First-principles data

DFT (LDA) run on Ba2CuTeO6 (I4/mmm) (remark: doubtful: it includes the strain energy of another functional's geometry) finished: formation energy = -2.17 eV per atom
PBE+D3(BJ) run on demicheleite-(Br) (bismuth sulfobromide), +2.25% uniaxial deformation along [010] finished: electron effective mass = 0.39 electron masses
DFT (r2SCAN) run on C1b MnPtSb finished: volume = 20.0 Å³ per atom; vs measured: volume 19.81 Å³/atom (diffraction)
GW (G0W0@PBE) run on cubic perovskite PbSnO3 (Pm-3m) finished: computed band gap = 2.68 eV; vs measured: PbSnO3 (Fd-3m): band gap 2.8 eV (powder, UV-vis diffuse reflectance)
DFT (PBEsol) run on La2ScVO6 (P4/mmm) finished: magnetic moment = 0.19 μB per atom
DFT (r2SCAN) run on Pd6AlBBi (P-6), -1.2% uniaxial deformation along [0001] finished: volume = 15.0 Å³ per atom
RPBE run on cubic zinc sulfide, ε = -2.4% along [110], all other strain components zero finished: mean electronic relative permittivity = 5.760, long-wavelength refractive index (mean over directions) = 2.400; vs measured: unstrained ZnS (cubic, F-43m): electronic permittivity 5.13; unstrained ZnS (zincblende, F-43m): refractive index 2.4 (300 K)
DFT (r2SCAN) run on B1 lithium chloride, biaxial ε∥ = +1.5%, (110) plane (remark: without LO-TO splitting) finished: highest zone-center phonon = 187 cm⁻¹; vs measured: LiCl (Fm-3m): highest zone-centre phonon 201 cm⁻¹ (film, far-infrared transmission)